First-principles data

Compound & Symmetry & expt. & Functional & Remark & Result \\
\hline
ZrSiSe & P4/nmm, no. 129 & - & GGA-PBEsol & - & elastic tensor component C$_{44}$ 89.35 GPa; Poisson's ratio ν$_{H}$ in the Hill approximation 0.220; polycrystalline P-wave velocity 6.120 km s⁻¹; polycrystalline transverse sound velocity 3.669 km s⁻¹; Debye temperature from elastic constants 461.0 K \\
CoRu$_{2}$Si$_{6}$ & P$\bar{3}$m1, no. 164 & - & PET-OMat-S (machine-learned potential) & - & elastic tensor component C$_{44}$ 62.16 GPa; Poisson's ratio ν$_{H}$ in the Hill approximation 0.390; polycrystalline P-wave velocity 6.256 km s⁻¹; polycrystalline transverse sound velocity 2.654 km s⁻¹; Debye temperature from elastic constants 366.7 K \\
Ni$_{3}$Pd & P$\bar{6}$m2, no. 187 & - & MACE-MPA-0 (machine-learned potential) & - & elastic tensor component C$_{44}$ 65.36 GPa; Poisson's ratio ν$_{H}$ in the Hill approximation 0.326; polycrystalline P-wave velocity 5.561 km s⁻¹; polycrystalline transverse sound velocity 2.826 km s⁻¹; Debye temperature from elastic constants 409.4 K \\
Sr2ScBiO6 & P4/mmm & - & SevenNet-0 (machine-learned potential) & - & elastic tensor component C$_{44}$ 26.10 GPa; Poisson's ratio ν$_{H}$ in the Hill approximation 0.304; polycrystalline P-wave velocity 5.604 km s⁻¹; polycrystalline transverse sound velocity 2.975 km s⁻¹; Debye temperature from elastic constants 403.8 K \\
YScAlN$_{3}$ & P3m1, no. 156 & - & PET-MAD-S 1.6 (machine-learned potential) & - & elastic tensor component C$_{44}$ 129.1 GPa; Poisson's ratio ν$_{H}$ in the Hill approximation 0.235; polycrystalline P-wave velocity 8.426 km s⁻¹; polycrystalline transverse sound velocity 4.957 km s⁻¹; Debye temperature from elastic constants 727.5 K \\
CoNiTi$_{2}$O$_{6}$ & R3, no. 146 & - & rigid-ion Morse (force field) & - & elastic tensor component C$_{44}$ 53.92 GPa \\
Ga3ScO6 & R3 & - & GFN1-xTB (tight binding) & - & elastic tensor component C$_{44}$ 34.34 GPa; Poisson's ratio ν$_{H}$ in the Hill approximation 0.344; polycrystalline P-wave velocity 5.676 km s⁻¹; polycrystalline transverse sound velocity 2.769 km s⁻¹; Debye temperature from elastic constants 428.8 K \\
B$_{4}$N$_{3}$P & P$\bar{6}$m2, no. 187 & - & GFN1-xTB (tight binding) & doubtful: it relaxed to a cell whose proportions differ from the given one's by over 8% & elastic tensor component C$_{44}$ 2.76 GPa; Poisson's ratio ν$_{H}$ in the Hill approximation 0.347 \\
CsNaNb$_{2}$O$_{6}$ & P4/mmm, no. 123 & - & MACE-MPA-0 (machine-learned potential) & - & elastic tensor component C$_{44}$ 78.96 GPa; Poisson's ratio ν$_{H}$ in the Hill approximation 0.255; polycrystalline P-wave velocity 7.354 km s⁻¹; polycrystalline transverse sound velocity 4.218 km s⁻¹; Debye temperature from elastic constants 582.9 K \\
Al$_{3}$NAs$_{2}$ & I$\bar{4}$m2, no. 119 & - & SevenNet-l3i5 (machine-learned potential) & doubtful: it relaxed to a cell whose proportions differ from the given one's by over 8% & elastic tensor component C$_{44}$ 40.63 GPa; Poisson's ratio ν$_{H}$ in the Hill approximation 0.333; estimated Vickers hardness (empirical correlation) 4.673 GPa; polycrystalline P-wave velocity 5.767 km s⁻¹; polycrystalline transverse sound velocity 2.887 km s⁻¹; Debye temperature from elastic constants 366.2 K \\
InGaAs$_{2}$ & P3m1, no. 156 & - & PET-OMAD-S (machine-learned potential) & - & elastic tensor component C$_{44}$ 25.48 GPa; Poisson's ratio ν$_{H}$ in the Hill approximation 0.285; estimated Vickers hardness (empirical correlation) 4.429 GPa; polycrystalline P-wave velocity 4.231 km s⁻¹; polycrystalline transverse sound velocity 2.321 km s⁻¹; Debye temperature from elastic constants 261.8 K \\
LiCdPtSn & F$\bar{4}$3m, no. 216 & - & r²SCAN & - & elastic tensor component C$_{44}$ 56.14 GPa; Poisson's ratio ν$_{H}$ in the Hill approximation 0.363 \\
In$_{4}$C$_{3}$ & R$\bar{3}$m, no. 166 & - & SevenNet-0 (machine-learned potential) & - & elastic tensor component C$_{44}$ 42.37 GPa; Poisson's ratio ν$_{H}$ in the Hill approximation 0.332; polycrystalline P-wave velocity 5.340 km s⁻¹; polycrystalline transverse sound velocity 2.676 km s⁻¹; Debye temperature from elastic constants 349.9 K \\
Cd$_{4}$SSe$_{2}$Te & P3m1, no. 156 & - & PET-OMAD-S (machine-learned potential) & - & elastic tensor component C$_{44}$ 13.06 GPa; Poisson's ratio ν$_{H}$ in the Hill approximation 0.362; polycrystalline P-wave velocity 3.534 km s⁻¹; polycrystalline transverse sound velocity 1.645 km s⁻¹; Debye temperature from elastic constants 180.1 K \\
FePd$_{6}$In & P4/mmm, no. 123 & - & PET-OMat-S (machine-learned potential) & - & elastic tensor component C$_{44}$ 73.74 GPa; Poisson's ratio ν$_{H}$ in the Hill approximation 0.345; polycrystalline P-wave velocity 4.447 km s⁻¹; polycrystalline transverse sound velocity 2.165 km s⁻¹; Debye temperature from elastic constants 290.2 K \\
trigonal Te & - & C44 = 30.94 GPa (single crystal), Poisson's ratio = 0.33 (hexagonal), longitudinal speed of sound = 2610 m/s, transverse speed of sound = 1.41 km/s (polycrystal, 98% dense, ultrasonic pulse-echo), Debye temperature = 152 K (calorimetric) & SevenNet-0 (machine-learned potential) & doubtful: it relaxed to a cell whose proportions differ from the given one's by over 8% & elastic tensor component C$_{44}$ 5.96 GPa; Poisson's ratio ν$_{H}$ in the Hill approximation 0.056; polycrystalline P-wave velocity 1.059 km s⁻¹; polycrystalline transverse sound velocity 0.727 km s⁻¹; Debye temperature from elastic constants 73.41 K \\